Simulation summary

formula  space group  system  functional  calculated band gap [eV]  experiment
sphalerite-type cadmium telluride  -  -  HSE06@PBE  1.4  band gap = 1.56 eV (bulk)
SnSi2O6  No. 21  3 GPa  HSE06@PBE  5.2  -
ordered Hf0.5Ti0.5S2  No. 115  -  mBJ  0.9  -
Ti3Se4  C2/m  +3% shear strain between [001] and [010]  vdW-DF-cx  0.0  unstrained Ti3Se4 (C2/m): band gap = 0 eV (metallic, no gap)
BiAgKCsBr6  No. 216  biaxially strained by +2.25% in the (110) plane, cell otherwise fixed  HSE06@PBE  2.1  -
GeZrO4  No. 65  +2% [010] uniaxial strain, lateral dimensions fixed  GW (G0W0@LDA)  3.1  -
Zn3HgSe4  Pm  -  GGA-PBEsol  0.4  -
alumina (Al2O3)  No. 12  same cell size and shape as Ga2O3  HSE06@PBE  5.2  unstrained Al2O3 (θ, C2/m): band gap = 7.4 eV
ordered NiGe0.25Si0.75  No. 146  -0.5% (0001) biaxial strain  GGA-PBE  0.0  -
Pd2PtCoSi4  No. 6  -1% [010] uniaxial strain  GGA-PBEsol  0.0  -
TiWRu2  P4/mmm  -  LDA  0.0  -
B2NP  Amm2  at 1 GPa  PBEsol+D3(BJ)  0.8  -
tungsten trioxide (WO3)  No. 129  +0.75% [001] uniaxial strain  PW91  0.4  unstrained WO3 (P21/c): band gap = 2.7 eV
LiInS2  Pna21  +1.5% shear strain between [100] and [010]  r²SCAN  2.6  unstrained LiInS2 (orthorhombic wurtzite-type (beta-NaFeO2 type), Pna21): band gap = 3.72 eV (single crystal, 80 K, optical absorption edge)
WGeSiO6  No. 3  -1.6% (010) biaxial strain  GGA-PBE  2.8  -
half-Heusler NiLuSb  -  -  PBE0  1.0  -